Simulation summary

| formula | space group | case | theory | remark | result | experiment |
|---|---|---|---|---|---|---|
| EuIr₂In₉ | P6/mmm, no. 191 | - | PBE+U | - | energy of formation -0.2 eV/atom | - |
| Zn6S2SeTe3 | Cm | - | DFT-PBEsol | - | hole mass (harmonic mean over directions) 0.271 m_e | - |
| PrFe₂GaP | I4mm, no. 107 | - | DFT (LDA) | doubtful | volume 15 Å³/atom | - |
| Hf₂CN | P4/mmm, no. 123 | - | DFT-PBE | - | lattice constant a 3.247 Å; lattice constant c 4.589 Å; density 13.15 g/cm³; mean distance to the nearest neighbour 2.295 Å; shortest distance from C to its first shell of neighbours 2.295 Å; longest distance from C to its first shell of neighbours 2.296 Å | - |
| MoAlGe | P3₂12, no. 153 | +1.2% isotropic strain within the (0001) plane | DFT (LDA) | - | density of states within about 0.2 eV of the Fermi level 0.581 states/eV per atom | - |
| Ag₂TaNbO₆ | R3, no. 146 | -3% isotropic strain within the (0001) plane | DFT-PBEsol | - | lattice constant a 5.314 Å; lattice constant c 14.31 Å; density 8.335 g/cm³; mean distance to the nearest neighbour 2.001 Å; shortest distance from Ag to its first shell of neighbours 2.262 Å; longest distance from Ag to its first shell of neighbours 2.266 Å | - |
| CdHgZn₂S₄ | Cm, no. 8 | -3.6% isotropic strain within the (010) plane | DFT-PBE | - | mean electron mass 0.12 m_e | - |
| GeSSe | P3m1 | - | PET-OMat-S+D3(BJ) (machine-learned potential) | - | shear modulus (Hill average) 16.96 GPa; Young's modulus (Hill average) 44.08 GPa; elastic constant C11 113.0 GPa; elastic constant C12 44.49 GPa; elastic constant C13 17.60 GPa; elastic constant C33 28.89 GPa | - |
| In₃GaO₆ | R3, no. 146 | +1% isotropic strain within the (0001) plane | DFT-r2SCAN | - | mean electron mass 0.19 m_e | - |
| Ni2In-type MnCoGe | - | +1.6% isotropic strain within the (0001) plane | DFT-PBE | - | strain normal to the (0001) plane -0.813 % | - |
| In₂Al₂As₃P | Pmm2, no. 25 | - | DFT-PBE | - | volume 26 Å³/atom | - |
| ScInN2 | R-3m | - | DFT-PBE | without LO-TO splitting | top optical phonon 593 cm-1 | - |
| Y₆ScInN₈ | R-3m, no. 166 | - | SevenNet-0+D3(BJ) (machine-learned potential) | - | elastic constant C44 81.72 GPa; Poisson's ratio (Hill average) 0.278; longitudinal speed of sound in a polycrystal 6.691 km/s; transverse speed of sound in a polycrystal 3.708 km/s; elastic Debye temperature 512.0 K | - |
| CeFeCoGe₂ | I-4m2, no. 119 | - | SevenNet-l3i5 (machine-learned potential) | - | volume 16 Å³/atom | - |
| Co₃Pt₂Pd₂ | I4/mmm, no. 139 | - | DFT-PBE | - | net moment 0.9 μB/atom | - |
| Li2TaNbO6 | R-3 | - | DFT-r2SCAN | - | hole mass (harmonic mean over directions) 1.728 m_e; shear modulus (Hill average) 106.5 GPa; Young's modulus (Hill average) 259.7 GPa; elastic constant C11 282.6 GPa; elastic constant C12 51.90 GPa | - |
| hexagonal yttrium orthoaluminate | P6₃/mmc, no. 194 | - | TPSS | - | energy relative to the I4/mcm structure 82.58 meV/atom | - |
| TaCrN₂ | P-6m2, no. 187 | - | DFT-PBEsol | not the ground state | net moment 0.2 μB/atom | - |
| Mn₃AlC | Pm-3m, no. 221 | under 5 GPa | SevenNet-l3i5 (machine-learned potential) | - | volume 11 Å³/atom | - |
| molybdenum | Im-3m, no. 229 | - | DFT-PBE | - | bulk modulus 262 GPa | bulk modulus = 261 GPa (fiber) |
| AgCu2Sn | Pm | - | DFT-r2SCAN | - | density of states within about 0.2 eV of the Fermi level 0.235 states/eV per atom | - |
| TaNbCN | Pmm2, no. 25 | +1% axial strain in the [010] direction | DFT-PBE | - | volume 11 Å³/atom | - |
| In₄PAs₃ | Cmm2, no. 35 | +2.4% isotropic strain within the (100) plane | DFT-PBE | without LO-TO splitting | top optical phonon 277 cm-1 | - |
| Nb₃Mo₃Co₇ | R3m, no. 160 | +1% axial strain in the [0001] direction | DFT-PBE | - | volume 13 Å³/atom | - |
| cubic cadmium telluride | F-43m, no. 216 | +3.6% axial strain in the [001] direction | AM05 | without LO-TO splitting | top optical phonon 138 cm-1 | unstrained CdTe (F-43m): highest zone-centre phonon = 141 cm⁻¹ (Raman scattering) |
| CuPt₇ | Fm-3m, no. 225 | -1% axial strain in the [110] direction | DFT-PBEsol | - | density of states within about 0.2 eV of the Fermi level 1.193 states/eV per atom; energy relative to the unstrained cell 1.207 meV/atom; uniaxial stress, positive in tension -2.785 GPa | - |
| α-zirconium | - | - | DFT-PBEsol | - | longitudinal speed of sound in a polycrystal 4.576 km/s; transverse speed of sound in a polycrystal 2.169 km/s; elastic Debye temperature 257.4 K | longitudinal speed of sound = 4.65 km/s (polycrystal, 293 K), transverse speed of sound = 2.22 km/s, Debye temperature = 290 K (calorimetric, low-temperature limit) |
| ZnSnO₂ | I4mm, no. 107 | - | PBE+D3(BJ) | - | elastic constant C11 112.2 GPa; elastic constant C12 117.2 GPa; elastic constant C13 51.93 GPa; elastic constant C33 150.8 GPa; elastic constant C44 21.85 GPa | - |
| In₂SeS | P-3m1, no. 164 | -4.5% isotropic strain within the (0001) plane | PET-OMAD-S+D3(BJ) (machine-learned potential) | without LO-TO splitting | top optical phonon 322 cm-1 | - |
| mercury(I) oxide | Pn-3m, no. 224 | - | DFT (LDA) | doubtful | density of states within about 0.2 eV of the Fermi level 0.241 states/eV per atom | - |
| boron phosphide | Fmm2, no. 42 | - | r2SCAN+rVV10 | - | lowest optical phonon at the zone centre (negative if imaginary) 286.8 cm⁻¹ | - |
| Al₅GaN₆ | P4/mmm, no. 123 | cell parameters taken from Al₅InN₆ | LDA (VWN) | - | calculated band gap 2.0 eV | - |